Formula, Symmetry, Case, Method, Remark, Result, experimental value
Y2PtAu, #123, -, HSE, -, theoretical energy band gap 0.00 eV, -
HgCN2, #14, +1.5% equibiaxial strain in (010), r²SCAN+rVV10, -, maximum first-shell C–neighbour separation r_max 1.284 angstrom; strain along the (010) plane normal -1.162 %, -
MoTaSe4, #187, -, vdW-DF-C09, -, electronic DOS in a window of about ±0.2 eV centered on the Fermi energy 0.450 states/eV per atom, -
Ba3Tl2O6, #139, -, MACE-MPA-0 (machine-learned potential), without LO-TO splitting, highest Γ-point phonon frequency 459 cm-1, -
ScInZr2C4, #65, lattice fixed to that of ScInZr2N4, DFT-LDA, -, electronic DOS in a window of about ±0.2 eV centered on the Fermi energy 0.512 states/eV per atom, -
Pb4S3Se, #123, -, GGA-PBEsol, -, C44 18.18 GPa; Hill-averaged Poisson ratio 0.270; polycrystalline longitudinal sound velocity 3.553 km/s; transverse acoustic velocity vT in polycrystalline form 1.995 km/s; θD from the mean sound velocity 221.9 K, -
BaSrPtO3, #12, -, MACE-MPA-0 (machine-learned potential), -, lowest ω_opt(Γ) (< 0 if imaginary) 69.56 cm-1, -
SrLa, #129, -, MACE-MPA-0 (machine-learned potential), -, shear modulus (VRH average) 11.31 GPa; Young's modulus (Voigt–Reuss–Hill average) 28.68 GPa; C11 43.19 GPa; C12 -0.08 GPa; C13 15.69 GPa; C33 38.22 GPa, -
Pt4BP, #123, -, DFT-LDA, -, theoretical energy band gap 0.00 eV, -
La3Zn2Ge, #65, -, GGA-PBEsol, -, electronic DOS in a window of about ±0.2 eV centered on the Fermi energy 0.803 states/eV per atom; shear modulus (VRH average) 18.67 GPa; Young's modulus (Voigt–Reuss–Hill average) 50.46 GPa; intraband plasma frequency ωp (isotropic average) 3.011 eV; direction-averaged ρλ 19.03 10⁻¹⁶ Ω m²; Hill-averaged Poisson ratio 0.351, -
SrMg6In2, P4/mmm, -, PBEsol+SOC, -, electronic DOS in a window of about ±0.2 eV centered on the Fermi energy 0.406 states/eV per atom, -
Pt, #194, -, optB88-vdW, -, volume 15.9 Å³ per atom, Pt (Fm-3m): volume = 15.08 Å³/atom (diffraction)
half-Heusler YPtSb, -, -, GGA-PBEsol, -, volume 23.1 Å³ per atom, volume = 23.05 Å³/atom (diffraction)
SrMg2Si2, #139, -, HISS+SOC, -, theoretical energy band gap 0.00 eV, -
CsNaPH, #156, pressurized to 2 GPa, r²SCAN+D4, without LO-TO splitting, highest Γ-point phonon frequency 2259 cm-1, -
chalcopyrite CdSiSb2, -, -, r²SCAN, -, electron effective mass 0.04 m_e, -
InGaAsSb, #25, -, N12, without LO-TO splitting, highest Γ-point phonon frequency 233 cm-1, -
SrPdAuSi2, #119, -, MACE-MPA-0 (machine-learned potential), -, shear modulus (VRH average) 38.85 GPa; Young's modulus (Voigt–Reuss–Hill average) 101.4 GPa; C11 145.9 GPa; C12 35.64 GPa; C13 71.23 GPa; C33 136.0 GPa, -
Hf2V3Cu, #166, -, MS0, -, electronic DOS in a window of about ±0.2 eV centered on the Fermi energy 1.068 states/eV per atom, -
CsKPdCl4, #47, "+3% biaxial strain parallel to (001), zero out-of-plane strain", r²SCAN, without LO-TO splitting, highest Γ-point phonon frequency 315 cm-1, -
PdRuF6, #148, "+1% biaxial strain parallel to (0001), zero out-of-plane strain", r²SCAN, without LO-TO splitting, highest Γ-point phonon frequency 577 cm-1, -
Al5As4Sb, #82, -, DD-RSH-CAM, -, theoretical lowest direct band-gap energy E_dir 2.392 eV, -
AlGaN2, #123, -, r²SCAN, -, "lattice thermal conductivity at 300 K, averaged over x, y and z 27.41 W/m·K; lattice thermal conductivity perpendicular to the c axis at 300 K 29.15 W/m·K; c-axis lattice thermal conductivity at 300 K 23.93 W/m·K; mean phonon thermal conductivity κph at 300 K, excluding phonon-isotope scattering 27.61 W/m·K", -
defect chalcopyrite CdAl2Te4, I-4, -, r²SCAN, without LO-TO splitting, highest Γ-point phonon frequency 325 cm-1, -